Crystal & Space group & System & Theory & Remark & Result & experiment \\
\hline
HfTi3Si2Ge2 & Pm & -2.25% biaxial strain in the (001) plane, other dimensions held & PBEsol & - & density of states N(E) averaged over approximately EF ± 0.2 eV 0.292 states/eV per atom; total energy per atom referenced to zero strain 18.86 meV/atom; average of the two in-plane principal stresses (tension taken as positive) -8.858 GPa & - \\
Co₂FeSi & Fm-3m, No. 225 & (001) in-plane biaxial strain of +1%, no out-of-plane cell relaxation & PBEsol & doubtful & density of states N(E) averaged over approximately EF ± 0.2 eV 0.837 states/eV per atom; DOS spin polarization near EF -55.10 % & - \\
Ti₂SiGe₃ & C2, No. 5 & +1% axial strain in the [001] direction & PBE & - & density of states N(E) averaged over approximately EF ± 0.2 eV 0.376 states/eV per atom; total energy per atom referenced to zero strain 1.033 meV/atom; applied uniaxial stress (σ > 0 for tension) 2.413 GPa & - \\
W₂TiHfSi₄ & Pmm2, No. 25 & - & PBE & - & density of states N(E) averaged over approximately EF ± 0.2 eV 0.450 states/eV per atom & - \\
ZnAg₃ & Pm-3m, No. 221 & - & PBEsol & doubtful & density of states N(E) averaged over approximately EF ± 0.2 eV 0.266 states/eV per atom & - \\
PtCu & P-6m2, No. 187 & - & PBE & - & density of states N(E) averaged over approximately EF ± 0.2 eV 0.429 states/eV per atom; mean Fermi speed 7.422 10⁵ m/s & - \\
Hf₄CN₃ & Cmmm, No. 65 & (001) plane strained biaxially by +0.5% & PBE & - & density of states N(E) averaged over approximately EF ± 0.2 eV 0.275 states/eV per atom; total energy per atom referenced to zero strain 0.989 meV/atom; average of the two in-plane principal stresses (tension taken as positive) 2.595 GPa & - \\
HfZr₂N₃ & Immm, No. 71 & - & PBEsol & - & density of states N(E) averaged over approximately EF ± 0.2 eV 0.327 states/eV per atom & - \\
Cd₄S₃Te & R-3m, No. 166 & - & LDA & - & density of states N(E) averaged over approximately EF ± 0.2 eV 0.167 states/eV per atom & - \\
PdCs₂F₄ & I4/mmm, No. 139 & using the Cs₂CuF₄ cell parameters & LDA & - & density of states N(E) averaged over approximately EF ± 0.2 eV 0.249 states/eV per atom & - \\
AgNi & R-3m, No. 166 & +1.5% axial strain in the [0001] direction & WC & doubtful & density of states N(E) averaged over approximately EF ± 0.2 eV 1.023 states/eV per atom & - \\
Fe & Fm-3m, No. 225 & - & LDA & doubtful & density of states N(E) averaged over approximately EF ± 0.2 eV 1.569 states/eV per atom; mean Fermi speed 3.890 10⁵ m/s; Voigt–Reuss–Hill shear modulus 200.6 GPa; E_Hill 504.0 GPa; c11 507.2 GPa; c12 263.2 GPa & Fe (Im-3m): shear modulus = 81.6 GPa (293 K, soft); Fe (bcc, Im-3m): Young's modulus = 197 GPa \\
SnTa₆Ge & Pm-3, No. 200 & - & PBE & - & density of states N(E) averaged over approximately EF ± 0.2 eV 1.133 states/eV per atom & - \\
FeTaP2I2 & P-6m2 & -1.6% biaxial strain in the (0001) plane & vdW-DF-cx & - & density of states N(E) averaged over approximately EF ± 0.2 eV 0.582 states/eV per atom; DOS spin polarization near EF -6.95 %; largest atomic spin magnetic moment 0.953 Bohr magnetons & - \\
NiAs-type CuSn & - & - & LDA & - & density of states N(E) averaged over approximately EF ± 0.2 eV 0.333 states/eV per atom; mean Fermi speed 11.04 10⁵ m/s & - \\
InSnAg₄ & R3, No. 146 & at 8 GPa & r2SCAN & - & density of states N(E) averaged over approximately EF ± 0.2 eV 0.250 states/eV per atom & - \\
SiSn & P3m1, No. 156 & - & revPBE & - & density of states N(E) averaged over approximately EF ± 0.2 eV 0.167 states/eV per atom & - \\
Ce3Sn & Pm-3m & on the lattice of La3Sn & PBE & - & density of states N(E) averaged over approximately EF ± 0.2 eV 3.236 states/eV per atom; mean Fermi speed 1.233 10⁵ m/s; DOS spin polarization near EF 51.74 %; largest atomic spin magnetic moment 1.076 Bohr magnetons & - \\
ReMoSe₄ & - & 2D sheet, using the MoReS₄ cell parameters & r2SCAN & - & density of states N(E) averaged over approximately EF ± 0.2 eV 0.361 states/eV per atom & - \\
AlGaNSb & Pmm2, No. 25 & - & r2SCAN & - & density of states N(E) averaged over approximately EF ± 0.2 eV 0.291 states/eV per atom; mean Fermi speed 8.105 10⁵ m/s & - \\
Au3CuBi4 & P2/m & - & r2SCAN & - & density of states N(E) averaged over approximately EF ± 0.2 eV 0.391 states/eV per atom & - \\
AuScSTe & R3m & - & optB86b-vdW & doubtful & density of states N(E) averaged over approximately EF ± 0.2 eV 0.051 states/eV per atom & - \\
Pd₂Pt₂GeSi₃ & Pm, No. 6 & - & rSCAN & - & density of states N(E) averaged over approximately EF ± 0.2 eV 0.227 states/eV per atom & - \\
ZnCu₂GeTe₄ & I-42m, No. 121 & (001) plane strained biaxially by +0.8% & LDA & doubtful & density of states N(E) averaged over approximately EF ± 0.2 eV 0.087 states/eV per atom & - \\
MgSr₄Li & I422, No. 97 & (100) plane strained biaxially by +3% & optB88-vdW & - & density of states N(E) averaged over approximately EF ± 0.2 eV 1.025 states/eV per atom & - \\
FeB & Pnma, No. 62 & - & LDA & - & density of states N(E) averaged over approximately EF ± 0.2 eV 0.827 states/eV per atom; DOS spin polarization near EF -76.77 %; largest atomic spin magnetic moment 1.109 Bohr magnetons & ordered moment = 1.1 μB (for Fe, 4 K, magnetisation) \\
Ga₃Ni₅ & Cmmm, No. 65 & - & PBE & - & density of states N(E) averaged over approximately EF ± 0.2 eV 0.499 states/eV per atom & - \\
Pd₂LaAs₂ & I4/mmm, No. 139 & (001) plane strained biaxially by +3% & TPSS & - & density of states N(E) averaged over approximately EF ± 0.2 eV 0.330 states/eV per atom & - \\
Ta2PtCu & P4/mmm & - & LDA (VWN) & - & density of states N(E) averaged over approximately EF ± 0.2 eV 0.925 states/eV per atom & - \\
VNb₃TaN₅ & R3m, No. 160 & - & TPSS & - & density of states N(E) averaged over approximately EF ± 0.2 eV 0.547 states/eV per atom & - \\
SnGeN2 & I-42d & - & PBE & doubtful & density of states N(E) averaged over approximately EF ± 0.2 eV 0.027 states/eV per atom & - \\
VCoSe₄ & Cmmm, No. 65 & - & PBE & - & density of states N(E) averaged over approximately EF ± 0.2 eV 0.750 states/eV per atom & - \\